Calculated properties

1. Pt<sub>3</sub>S<sub>2</sub>Se<sub>4</sub>, 2D form: HSE06 IP 6.3 eV
2. Y<sub>5</sub>Si<sub>3</sub> in P6<sub>3</sub>/mcm: HSE06 DOS within ~0.4 eV of E<sub>F</sub> 0.436 states/eV per atom
3. CaY<sub>3</sub>Ni<sub>8</sub> in Cm, Fe<sub>Ni</sub> (site 3 of 4), 1 in 24: PBEsol ΔE<sub>sub</sub> 0.8 eV
4. La2ScIr4Sb3 in C222, Pd substituting for Ir (site 1 of 3), 1 in 12: optB88-vdW DOS within ~0.4 eV of E<sub>F</sub> 0.651 states/eV per atom
5. Sr2CuP2O8 in C2/m, neutral O interstitial, 26-atom cell: HSE06 (remark: not the ground state) calculated HOMO-LUMO gap 3.383 eV, total spin magnetic moment of the cell 2 μB, maximum site-projected spin moment 0.778 μB
6. Nb<sub>5</sub>W in Cmmm, V<sub>Nb</sub><sup>0</sup> (next to 8 Nb), 24-atom cell, W-rich: r2SCAN+SOC formation energy E<sub>f</sub> 2.9 eV
7. Cs3As2Cl9 in P-3m1, Ba substituting for Cs (site 2 of 2), 1 in 6: LDA (remark: doubtful: it includes the strain energy of another functional's geometry) ΔE<sub>sub</sub> -0.2 eV
8. WSSe in Pnma, sheet, 2 layers: HISS calculated minimum direct energy gap 2.208 eV, directionally averaged hole effective mass (harmonic mean) 0.917 m_0; vs experiment: WSSe (alloy, P63/mmc): optical gap 1.77 eV (1 layer, micro-photoluminescence peak)
9. TiSnTe4 in I-4, In substituting for Sn, 1 in 5: r2SCAN a-axis lattice constant 6.256 angstrom, unit cell dimension c 11.48 angstrom, average distance from the impurity site to the 4 nearest atoms 2.815 angstrom, atomic volume change ΔΩ/Ω<sub>0</sub> -0.871 %
10. MgH<sub>2</sub>OCl<sub>2</sub> in Pnma: N12-SX calculated bandgap energy 7.1 eV
11. Hf<sub>4</sub>C<sub>2</sub>AsS in P-6m2, Si<sub>As</sub>, 1 in 4: r2SCAN a-axis lattice constant 3.384 angstrom, unit cell dimension c 12.34 angstrom, average distance from the impurity site to the 6 nearest atoms 2.753 angstrom, atomic volume change ΔΩ/Ω<sub>0</sub> -0.242 %
12. L12 TiPt3 in Pm-3m, Cd substituting for Ti, 1 in 8: PBEsol (remark: doubtful) ΔE<sub>sub</sub> 1.6 eV
13. CsKNa<sub>2</sub>Te<sub>2</sub>(10-10) surface in P-3m1, 4.6 Å film: AM05 (remark: doubtful: it includes the strain energy of another functional's geometry) surface formation energy 0.4 J/m2
14. CuAs<sub>2</sub>Se in P3m1: rVV10 V/N 23 Å³/atom
15. PtNiGe<sub>2</sub>(010) surface in P2<sub>1</sub>/m, 3.6 Å film: PET-OMat-S (machine-learned potential) surface formation energy 0.8 J/m2
16. Y<sub>2</sub>H<sub>2</sub>ClI<sub>3</sub> in P3m1, I<sub>Cl</sub><sup>0</sup>, 32-atom cell: MS1 calculated max. energy gap near E<sub>F</sub> 3.396 eV, calculated HOMO-LUMO gap 3.396 eV